DFT results

[r²SCAN] CsFeI3 in P63/mmc, spins ferromagnetic: magnetic moment = 0.8 Bohr magnetons per atom
[r²SCAN] Al2Ga2BP5 in R3m, R3m order with 14% unlike pairs: relative energy taking the R3m atomic ordering with 43% unlike-species pairs as zero = 1.314 meV/atom
[r²SCAN] CsHg2P in I41/amd: calculated electronic band gap = 0.0 eV
[BEEF-vdW] IrNiGe2 in P21/c, ε_biax = -2.25% in the (001) plane: mean density of states in a window of roughly ±0.4 eV centred on EF = 0.327 states/eV per atom
[mBJ] GaAl2InP3Sb in Pm: calculated electronic band gap = 1.0 eV
[GGA-PBEsol] Ti6CoZn in I4/mmm (remark: without LO-TO splitting): top zone-centre optical mode = 290 cm⁻¹
[CAM-B3LYP] stannite copper zinc germanium selenide in I-42m, ε_biax = -1% in the (100) plane: volume per atom = 22 Å³ per atom [measured: unstrained Cu2ZnGeSe4 (I-42m): volume = 21.73 Å³/atom (diffraction)]
[GGA-PBEsol] CuSr in I4/mmm: ΔEf = 0.0 eV atom⁻¹
[GGA-PBEsol] AlFe7 in I4/mmm: C44 = 145.1 GPa, ν (Hill average) = 0.259, longitudinal sound speed in the polycrystalline material = 6.118 km s⁻¹, aggregate shear-wave velocity VS = 3.491 km s⁻¹, Debye temperature (elastic) = 518.4 K
[r²SCAN] BaRhSO6 in P312, +1.5% shear strain between [0001] and [11-20]: magnetic moment = 0.1 Bohr magnetons per atom
[r²SCAN] GaIn2BAs4 in I-42m: Debye temperature (elastic) = 323.9 K
[BEEF-vdW] NiCoTa in Cmcm: volume per atom = 13 Å³ per atom